Computed values

Compound, Symmetry, observed, Method, Result
Cu₄CrSe₅, "P2/m, monoclinic", -, r2SCAN+rVV10, E_form -0.35 eV per atom
NiO (nickel(II) oxide), "Fm3̄m, cubic", volume 9.08 Å³/atom (diffraction), r2SCAN meta-GGA, volume 9.0 A^3/atom